PET-OMAD-S (machine-learned potential) predicts that Te₃Se in Im3̄m, #229 (remark: doubtful: the cell and its end members may not have kept one structure) has a ΔE_mix vs. Pm3̄m Te and Pm3̄m Se of -3.079 meV per atom.
r²SCAN gives an atomically thin sheet of BN a CBM depth below vacuum of 0.80 eV.
vdW-DF-cx predicts that a neutral Ge vacancy (next to 3 Co and 6 Ti) in Ti3Co3Ge2Si in P3 (27-atom cell) has a mean density of states in a window of roughly ±0.4 eV centred on EF of 0.697 states/eV per atom.
revPBE gives ZrCl₃ in P6₃/mcm, #193 a mean density of states in a window of roughly ±0.4 eV centred on EF of 0.314 states/eV per atom.
In experiments on undoped CsI (Pm-3m), the optical gap is 5.88 eV (9 K, three-photon spectroscopy). PBEsol gives Cl on the I site (Cl_I) in NaCl-type CsI (1 in every 16 substituted) a calculated max. energy gap near EF of 3.892 eV and a calculated HOMO-LUMO energy gap ΔEHL of 3.892 eV.
PBEsol predicts that InGaAlSb₂As in Pm, #6 has an excess enthalpy over a mechanical mixture of Pm InGaAlAs₃ and Pm InGaAlSb₃ of 29.63 meV per atom.
PBE gives Al2InN3 in P-3m1 a formation enthalpy of -0.57 eV atom⁻¹.
LDA gives chalcopyrite AgAlSe₂ a formation enthalpy of -0.59 eV atom⁻¹.